formula, space group, case, functional, remark, result, experiment
HfZrTi2O8, "Pmmm, #47", -, PBE, -, unit-cell parameter a 3.124 angstrom; b 6.733 angstrom; c-axis length 6.769 angstrom; ρ_calc 5.755 g cm⁻³; avg. NN distance rNN 2.018 angstrom, -
ZrPt3Si4, Pm, -3% biaxial strain in the (001) plane, PBEsol, -, unit-cell parameter a 5.517 angstrom; b 3.515 angstrom; c-axis length 6.428 angstrom; ρ_calc 10.51 g cm⁻³; avg. NN distance rNN 2.467 angstrom; shortest Pt–neighbor distance in the first coordination shell 2.411 angstrom, -
MgSnAs2, "R3m, #160", -, PBEsol, -, unit-cell parameter a 4.290 angstrom; c-axis length 20.77 angstrom; ρ_calc 4.408 g cm⁻³; avg. NN distance rNN 2.582 angstrom; shortest Mg–neighbor distance in the first coordination shell 2.535 angstrom; maximum distance from Mg to its first-shell neighbors 2.716 angstrom, -
Ta2Mo3Co3, Amm2, -, PBE, -, unit-cell parameter a 4.384 angstrom; b 5.217 angstrom; c-axis length 10.18 angstrom; ρ_calc 11.79 g cm⁻³; avg. NN distance rNN 2.582 angstrom; shortest Co–neighbor distance in the first coordination shell 2.576 angstrom, -
rhombohedral BaTiO3, R3m, -, PBE, -, unit-cell parameter a 5.725 angstrom; c-axis length 7.062 angstrom; ρ_calc 5.794 g cm⁻³; avg. NN distance rNN 2.058 angstrom; shortest Ba–neighbor distance in the first coordination shell 2.787 angstrom; maximum distance from Ba to its first-shell neighbors 2.970 angstrom, "a = 5.656, c = 6.951 Å (rhombohedral, hexagonal axes); BaTiO3 (P4mm): density 6.017 g/cm³"
WMoTe4, -, free-standing 2D crystal, PBEsol, -, unit-cell parameter a 3.486 angstrom; b 6.040 angstrom; avg. NN distance rNN 2.702 angstrom; distance between the outermost atomic planes 3.612 angstrom; shortest W–neighbor distance in the first coordination shell 2.705 angstrom; maximum distance from W to its first-shell neighbors 2.708 angstrom, -
1T-platinum(IV) selenide, "P-3m1, #164", -, PBE+D3(BJ), -, unit-cell parameter a 3.773 angstrom; c-axis length 4.806 angstrom; ρ_calc 9.894 g cm⁻³; avg. NN distance rNN 2.526 angstrom; shortest Pt–neighbor distance in the first coordination shell 2.526 angstrom; maximum distance from Pt to its first-shell neighbors 2.526 angstrom, "a = 3.724, c = 5.062 Å (trigonal, C6), density 9.53 g/cm³"
ZnPb3, "Fm-3m, #225", -, PBE, -, unit-cell parameter a 7.722 angstrom; ρ_calc 9.910 g cm⁻³; avg. NN distance rNN 3.344 angstrom, -
NaBiTi2O6, P4mm, +0.5% biaxial strain in the (001) plane, LDA, -, unit-cell parameter a 5.410 angstrom; c-axis length 4.000 angstrom; ρ_calc 6.010 g cm⁻³; avg. NN distance rNN 1.957 angstrom; shortest Na–neighbor distance in the first coordination shell 2.448 angstrom; maximum distance from Na to its first-shell neighbors 2.745 angstrom, "unstrained Na0.5Bi0.5TiO3 (alloy, rhombohedral perovskite, R3c): density 6.01 g/cm³ (ceramic, X-ray density, powder XRD Rietveld)"
Pb2CoVO6, "C2/m, #12", -, PBE+U, -, "unit-cell parameter a 9.442 angstrom; b 5.652 angstrom; c-axis length 5.707 angstrom; ∠(a, c) of the conventional cell 126.5 °", -
NiAs-type chromium monoantimonide, -, ISPIN = 1, PBE, -, unit-cell parameter a 4.183 angstrom; c-axis length 4.913 angstrom; ρ_calc 7.752 g cm⁻³; avg. NN distance rNN 2.583 angstrom, "CrSb (NiAs type, P63/mmc): a = 4.108, c = 5.44 Å (Cr-rich, alloy with 45.7 at.% Sb); CrSb (hexagonal, P63/mmc): density 7.11 g/cm³ (298 K)"
IrPt2NiSi4, "Pm, #6", pressurized to 8 GPa, PBE, -, unit-cell parameter a 5.379 angstrom; b 3.476 angstrom; c-axis length 5.923 angstrom; ρ_calc 11.30 g cm⁻³; avg. NN distance rNN 2.373 angstrom; shortest Pt–neighbor distance in the first coordination shell 2.347 angstrom, -
SnSi3O8, "C2, #5", pressurized to 6 GPa, PBEsol, -, unit-cell parameter a 6.552 angstrom; b 6.475 angstrom; c-axis length 6.777 angstrom; ρ_calc 3.823 g cm⁻³; avg. NN distance rNN 1.652 angstrom; shortest Si–neighbor distance in the first coordination shell 1.614 angstrom, -
BaCaHf2O6, P4/mmm, at 10 GPa, r2SCAN, -, unit-cell parameter a 4.048 angstrom; c-axis length 8.090 angstrom; ρ_calc 7.897 g cm⁻³; avg. NN distance rNN 2.177 angstrom; average distance from the Hf site to its 6 nearest neighbors 2.024 angstrom, -
MgCu2VO4, "P-6m2, #187", under biaxial strain of -0.5% in the (0001) plane, PBE, -, unit-cell parameter a 3.291 angstrom; c-axis length 9.935 angstrom; ρ_calc 4.746 g cm⁻³; avg. NN distance rNN 1.932 angstrom; shortest V–neighbor distance in the first coordination shell 1.874 angstrom; maximum distance from V to its first-shell neighbors 1.900 angstrom, -
LiBiTeO6, "Imma, #74", under biaxial strain of +0.5% in the (001) plane, r2SCAN, -, unit-cell parameter a 7.317 angstrom; b 7.377 angstrom; c-axis length 10.35 angstrom; ρ_calc 5.228 g cm⁻³; avg. NN distance rNN 2.010 angstrom; shortest O–neighbor distance in the first coordination shell 1.911 angstrom, -
ZrTi5N6, "C2/m, #12", -, r2SCAN, -, "unit-cell parameter a 5.276 angstrom; b 9.142 angstrom; c-axis length 5.275 angstrom; ρ_calc 5.741 g cm⁻³; avg. NN distance rNN 2.107 angstrom; ∠(a, c) of the conventional cell 109.5 °", -
Sn4GeSe10, "P-3m1, #164", +2.4% uniaxial strain parallel to [1-100], PBE+D3(BJ), -, unit-cell parameter a 3.858 angstrom; c-axis length 29.45 angstrom; ρ_calc 5.932 g cm⁻³; avg. NN distance rNN 2.699 angstrom; shortest Se–neighbor distance in the first coordination shell 2.624 angstrom; maximum distance from Se to its first-shell neighbors 2.746 angstrom, -
KFeSe2, "C2/c, #15", under biaxial strain of +3% in the (001) plane, PBE, not the ground state, unit-cell parameter a 7.557 angstrom; b 12.04 angstrom; c-axis length 5.551 angstrom; ρ_calc 3.608 g cm⁻³; avg. NN distance rNN 2.614 angstrom; shortest K–neighbor distance in the first coordination shell 3.452 angstrom, -
PbGeCSi, "Pm, #6", under biaxial strain of +1% in the (001) plane, PBEsol, -, unit-cell parameter a 6.794 angstrom; b 3.202 angstrom; c-axis length 8.148 angstrom; ρ_calc 6.146 g cm⁻³; avg. NN distance rNN 2.091 angstrom; shortest Ge–neighbor distance in the first coordination shell 2.370 angstrom, -
Ta3Nb3C4N2, "Pm, #6", +4.5% uniaxial strain parallel to [001], PBE, -, unit-cell parameter a 5.286 angstrom; b 2.944 angstrom; c-axis length 9.441 angstrom; ρ_calc 10.14 g cm⁻³; avg. NN distance rNN 2.131 angstrom; shortest Nb–neighbor distance in the first coordination shell 2.064 angstrom, -
layered Li2MnO3, -, pressurized to 6 GPa, LDA, -, unit-cell parameter a 4.771 angstrom; b 8.253 angstrom; c-axis length 4.824 angstrom; ρ_calc 4.331 g cm⁻³; avg. NN distance rNN 1.899 angstrom; shortest Mn–neighbor distance in the first coordination shell 1.863 angstrom, "Li2MnO3 (C2/m): a = 4.937, b = 8.532, c = 5.03 Å (diffraction, on the paper's own axes); Li2MnO3 (monoclinic, C2/m) at ambient pressure: density 3.9 g/cm³"
AgCuGa2Se4, "I-4, #82", under biaxial strain of -2% in the (001) plane, PBEsol, -, unit-cell parameter a 5.625 angstrom; c-axis length 11.50 angstrom; ρ_calc 5.721 g cm⁻³; avg. NN distance rNN 2.421 angstrom; shortest Ga–neighbor distance in the first coordination shell 2.434 angstrom; maximum distance from Ga to its first-shell neighbors 2.441 angstrom, -
GeSi5, C2/m, +2% uniaxial strain along [010], PBEsol, -, unit-cell parameter a 20.00 angstrom; b 3.956 angstrom; c-axis length 6.667 angstrom; ρ_calc 2.838 g cm⁻³; avg. NN distance rNN 2.360 angstrom; shortest Si–neighbor distance in the first coordination shell 2.347 angstrom, -